Within DFT-r2SCAN, Be3N2 (Pmma) (no spin) is found to have a heat of formation of -1.15 eV per atom. Measurements on Be3N2 (α, Ia-3) find a formation enthalpy of -588.3 kJ/mol (single crystal, 298.15 K, reaction calorimetry). The (102) surface of PbLu2Se4 (Pnma) was studied in r2SCAN+rVV10, where its surface energy per unit area equals 0.77 J m⁻². Within DFT-r2SCAN, rhombohedral Mg2B3 (R-3m, no. 166) is found to have a shear modulus of 88 GPa and a modulus of elasticity in tension of 213 GPa. tetragonal Na2HgSiSe4 (I-4, no. 82) was studied in r2SCAN+rVV10, where its calculated smallest direct band-gap energy Eg,dir equals 2.14 eV. orthorhombic Ir4Si (Cmmm, no. 65) was studied in DFT-r2SCAN, where its D_calc equals 18.13 g/cm^3, its E_coh per atom equals 6.74 eV per atom and its DOS at the Fermi level equals 0.888 per eV per atom. Within DFT-r2SCAN, orthorhombic AgMg2ScS4 (Cmmm, no. 65) is found to have a magnetic moment of 0.00 Bohr magnetons per atom. tetragonal Ba3B12Se2 (I4/mmm, no. 139) was studied in DFT-r2SCAN, where its shear modulus equals 54 GPa and its modulus of elasticity in tension equals 129 GPa. monoclinic CaHf4N6 (P2/m, no. 10) was studied in DFT-r2SCAN, where its heat of formation equals -1.83 eV per atom. trigonal CuRu2O6 (P321, no. 150) was studied in DFT-r2SCAN (remark: the magnetic order is undecided), where its site magnetic moment (max.) equals 0.98 μB, its saturation magnetisation μ_0M_s equals 0.14 T and its absolute value of the spin polarization at EF equals 48 %. Within DFT-r2SCAN, monoclinic YNb2C3 (C2/m, no. 12) is found to have a D_calc of 6.87 g/cm^3, an E_compound − E_competing phases of 41 meV per atom, an E_coh per atom of 7.21 eV per atom and a DOS at the Fermi level of 0.31 per eV per atom. Within DFT-r2SCAN, Ti3WSi4As4 (P4mm) is found to have a heat of formation of -0.56 eV per atom. A (101) slab of orthorhombic Pd2Pt3Al2 (Ibam, no. 72) was studied in DFT-r2SCAN, where its electron work function equals 4.91 eV. Within DFT-HSE06, orthorhombic InGeI3 (Pnma, no. 62) is found to have a calculated energy band gap of 2.32 eV. Within DFT-r2SCAN, orthorhombic MgCr3N4 (Cmmm, no. 65) is found to have a site magnetic moment (max.) of 2.28 μB, a saturation magnetisation μ_0M_s of 0.00 T, an absolute value of the spin polarization at EF of 0.00 % and an energy advantage of parallel spin alignment over the best alternative arrangement of -144 meV per magnetic atom. rhombohedral TiSn3Ge4O12 (R-3, no. 148) was studied in DFT-r2SCAN, where its shear modulus equals 26 GPa and its modulus of elasticity in tension equals 63 GPa. M'-LuTaO4 (P2/c, no. 13) was studied in DFT-r2SCAN, where its heat of formation equals -3.52 eV per atom. YCu2ScS4 (P21/m) was studied in DFT-r2SCAN, where its shear modulus equals 36 GPa and its modulus of elasticity in tension equals 95 GPa. Within DFT-HSE06, monoclinic Os3As2S4 (P21, no. 4) is found to have a calculated smallest direct band-gap energy Eg,dir of 1.08 eV and a calculated band gap including spin-orbit coupling of 0.88 eV. orthorhombic VSbO5 (Pnna, no. 52) was studied in DFT-r2SCAN, where its cell volume per atom equals 17.6 Å3/atom. Within DFT-r2SCAN, hexagonal Be3TaN3 (P-6m2, no. 187) is found to have a cell volume per atom of 7.9 Å3/atom. hexagonal Li2BaPt3 (P6/mmm, no. 191) was studied in DFT-r2SCAN, where its cell volume per atom equals 18.0 Å3/atom. Within r2SCAN+rVV10, ScHf2Ge4VSe12 (C2) is found to have a D_calc of 5.71 g/cm^3, an E_compound − E_competing phases of 59 meV per atom, an E_coh per atom of 4.45 eV per atom and a DOS at the Fermi level of 0.11 per eV per atom. Sc2TiC2 (P-3m1) was studied in DFT-r2SCAN, where its heat of formation equals -0.71 eV per atom. Within DFT-HSE06, tetragonal HoPaO4 (I41/amd, no. 141) is found to have a D_calc of 10.10 g/cm^3 and an E_compound − E_competing phases of -149 meV per atom. Within DFT-r2SCAN, He_i in rhombohedral MgTa2O6 (R3, no. 146) is found to have a net spin moment change of the simulation cell after inserting one helium atom of 0.00 μB. hexagonal Ta3SbSe3 (P63/m, no. 176) was studied in r2SCAN+rVV10, where its shear modulus equals 42 GPa and its modulus of elasticity in tension equals 109 GPa. Within DFT-r2SCAN, orthorhombic Cs2Ca2SbAs (Pmma, no. 51) is found to have an electronic contribution to the dielectric constant from r2SCAN of 5.52. Within DFT-r2SCAN, rhombohedral ZnAlON (R32, no. 155) is found to have a calculated energy band gap of 2.16 eV. Within DFT-r2SCAN, K4Ta2Se9 (P1) is found to have a heat of formation of -1.06 eV per atom. Within DFT-r2SCAN, BeF2 (Cmcm) is found to have a cell volume per atom of 10.3 Å3/atom. Experimentally, BeF2 (P6222) has a volume of 12.43 Å³/atom (diffraction). tetragonal Hf3Zr4Pd4 (P4/nmm, no. 129) was studied in DFT-PBEsol, where its cell volume per atom equals 18.9 Å3/atom. Within DFT-r2SCAN, rhombohedral Mg2Sn7As2Te8 (R-3m, no. 166) is found to have a heat of formation of -0.28 eV per atom.